At the rMS-RPBEl level, rhombohedral iron diboride (#166) shows a density of states within about 0.2 eV of the Fermi level of 0.573 states/eV per atom.
According to WC, CoNi2Hg (P4/mmm) has a density of states within about 0.2 eV of the Fermi level of 1.103 states/eV per atom, a mean Fermi velocity of 2.493 10⁵ m/s, a spin polarisation near the Fermi level of -66.27 % and a largest spin moment on one atom of 1.794 μB.
According to mBEEF, rhombohedral hafnium gallium germanide Hf5Ga2Ge3 (#166) has a density of states within about 0.2 eV of the Fermi level of 0.434 states/eV per atom.
At the AM05 level, V2Si (I4/mcm) shows a density of states within about 0.2 eV of the Fermi level of 1.123 states/eV per atom.
According to PBEsol, tetragonal intermetallic CoFeAl (#107) has a density of states within about 0.2 eV of the Fermi level of 0.653 states/eV per atom, a mean Fermi velocity of 3.121 10⁵ m/s, a spin polarisation near the Fermi level of -33.57 %, a largest spin moment on one atom of 2.054 μB, a magnetocrystalline anisotropy (positive for an easy axis) of 0.098 meV/atom and a magnetocrystalline anisotropy per volume (positive for an easy axis) of 1.372 MJ/m³.
According to HSE06, hexagonal intermetallic Mn3Sn (#194) (+2.4% shear deformation between [0001] and [1-100]) has a density of states within about 0.2 eV of the Fermi level of 0.409 states/eV per atom, a spin polarisation near the Fermi level of -29.06 % and a largest spin moment on one atom of 3.585 μB. Experimentally, unstrained Mn3Sn (P63/mmc) has an ordered moment of 3 μB (for Mn, by neutron diffraction).
At the LDA+SOC level, hexagonal intermetallic ZrAgAl (#189) shows a density of states within about 0.2 eV of the Fermi level of 0.414 states/eV per atom.
According to HSE06, monoclinic scandium palladium silicide Sc2PdSi2 (#12) (+1.2% uniaxial deformation along [001]) (remark: doubtful: the average over energy may be far from the value at the Fermi level itself, and can even change the other way) has a density of states within about 0.2 eV of the Fermi level of 0.549 states/eV per atom.